Simulation summary

[r2SCAN] ThPt5Sb (space group R-3m): volume = 18.6 Å³/atom
[PBE] NaAlSi (space group P4/nmm): density = 2.06 g/cm³, energy above competing phases = -87 meV/atom, cohesive energy = 3.12 eV/atom, states at Fermi level = 0.17 per eV per atom
[r2SCAN+rVV10] Ca2P2Se6 (space group P21/c): shear modulus = 20 GPa, Young's modulus = 50 GPa
[HSE06] KSrTaO4 (space group Cmcm): calculated band gap = 5.04 eV
[r2SCAN] OsInGa2 (space group Pc): volume = 19.4 Å³/atom
[r2SCAN+rVV10] TlHgCl2 (space group I4/mmm): volume = 28.1 Å³/atom
[HSE06] SmMoO4Cl (space group C2/m): volume = 18.1 Å³/atom
[r2SCAN] NiAs-type FeSb (space group P63/mmc): largest atomic moment = 2.51 μB, magnetisation = 0.00 T, size of the spin polarisation at Fermi level = 0.0 %, lead of parallel spins over the best other order = -135 meV per magnetic atom
[r2SCAN] LiCuSe (space group P4/nmm): density = 5.25 g/cm³, energy above competing phases = 31 meV/atom, cohesive energy = 3.43 eV/atom
[r2SCAN+rVV10] BiHgSe2Br (space group C2/m): net magnetic moment = 0.00 μB/atom
[r2SCAN] Zr3Fe (space group C2/m): volume = 20.2 Å³/atom; vs observed: Zr3Fe (Cmcm): volume 20.09 Å³/atom (diffraction)
[derived from r2SCAN and from AFQMC on cohesion (with the RPA's size correction)] BPO4 (space group C222_1): cohesive energy by AFQMC per volume = 0.577 eV/Å³
[HSE06] CsY2CuTe4 (space group Cmcm): calculated least direct gap = 1.53 eV
[r2SCAN] niter (KNO3): density = 2.16 g/cm³, energy above competing phases = -144 meV/atom, cohesive energy = 3.89 eV/atom; vs observed: density 2.1 g/cm³ (298 K), cohesive energy 1804.1 kJ/mol, or 3.7396 eV per atom (enthalpy of atomisation at 298 K)
[r2SCAN+rVV10] NaLaO2 (space group I4_1/amd): formation energy = -2.92 eV/atom
[r2SCAN+rVV10] GeO2 (space group P2/m): formation energy = -1.78 eV/atom; vs observed: GeO2 (phase not stated): formation enthalpy -131.7 kcal/mol (298 K)
[r2SCAN] CsLaHf2O6 (space group Cmmm): net magnetic moment = 0.00 μB/atom
[r2SCAN] BaCuScSe3 (space group Cmcm): volume = 24.1 Å³/atom
[r2SCAN+rVV10] K2PdI2Br4 (space group I4/mmm): volume = 32.5 Å³/atom
[r2SCAN] Ti2NbC (space group P6_3/mmc): volume = 14.4 Å³/atom
[r2SCAN] Co3ZnH (space group Pm-3m): volume = 9.4 Å³/atom
[r2SCAN+U] BaFeF6 (space group C2/m): formation energy = -2.99 eV/atom
[r2SCAN] GdCoGa5 (space group P4/mmm): density = 7.84 g/cm³, energy above competing phases = -11 meV/atom, cohesive energy = 3.71 eV/atom, states at Fermi level = 0.27 per eV per atom
[r2SCAN+rVV10] K3TbAs2 (space group P-3m1): formation energy = -0.61 eV/atom
[r2SCAN+U with independent particles and HSE06's gap, where absorption reaches 1 per μm] MgMn2O4 (space group I41/amd), gap: HSE06, wavelength: 589, thickness: 500 (remark: by direct transitions alone, 0.09 eV above the indirect gap): photon energy at which absorption reaches 1 per μm = 3.23 eV
[r2SCANh] chalcopyrite MgSiP2: net magnetic moment = 0.00 μB/atom
[r2SCAN] VF3 (space group C2/c): density = 3.09 g/cm³, cohesive energy = 5.07 eV/atom; vs observed: VF3 (R-3c): density 3.363 g/cm³ (292 K), cohesive energy 5.09 eV per atom (heats of formation)
[PBE] HfZrCl8 (space group P2): volume = 35.7 Å³/atom
[r2SCAN] Sr2Co2O5 (space group Ima2) (remark: the magnetic order is undecided): net magnetic moment = 0.10 μB/atom
[r2SCAN+rVV10] MgCd2ZnPo4 (space group I-42m): density = 6.70 g/cm³, energy above competing phases = 8 meV/atom, cohesive energy = 2.39 eV/atom
[r2SCAN] Sr2MgGe2O7 (space group C2/c): volume = 13.1 Å³/atom
[r2SCAN+rVV10] trirutile-type LiFe2F6: net magnetic moment = 0.00 μB/atom